DFT results

[r²SCAN] Mg2BaAs2O8 (R-3, rhombohedral), at 3 gigapascals: lattice constant a = 4.979 Å, lattice constant c = 22.50 Å, density = 4.782 g/cm³, mean distance to the nearest neighbour = 1.832 Å, shortest distance from Mg to its first shell of neighbours = 2.040 Å, longest distance from Mg to its first shell of neighbours = 2.070 Å
[HSE06+D3(BJ)] HfSn2S6 (P-31m): volume = 22 Å³/atom
[HSE06] Hf2S (P6_3/mmc, hexagonal), +1.2% axial strain in the [11-20] direction (remark: doubtful): density of states within about 0.2 eV of the Fermi level = 0.319 states/eV per atom
[HSE06] NiO (R-3m, rhombohedral): volume = 9 Å³/atom [expt.: NiO (Fm-3m): volume 9.12 Å³/atom (diffraction)]
[HLE17] In3Sc2YTe4S2 (C2, monoclinic) (remark: doubtful): electron effective mass = 1.39 m_e
[PET-OMAD-S (machine-learned potential)] Sr4SbPBr2 (I-4m2, tetragonal): shear modulus (Hill average) = 17.34 GPa, Young's modulus (Hill average) = 42.68 GPa, highest zone-centre vibration of the computed cell = 243.9 cm⁻¹, energy of mixing from Sr2SbBr and Sr2PBr in the I41/amd structure = 13.31 meV/atom, Poisson's ratio (Hill average) = 0.230, longitudinal speed of sound in a polycrystal = 3.428 km/s
[r2SCAN+rVV10] SnGeSSe (R3m, rhombohedral) (remark: doubtful: it includes the strain energy of another functional's geometry): formation energy = -0.3 eV/atom
[LAK] YLaGe2 (Amm2, orthorhombic): density of states within about 0.2 eV of the Fermi level = 0.592 states/eV per atom, mean Fermi velocity = 3.945 10⁵ m/s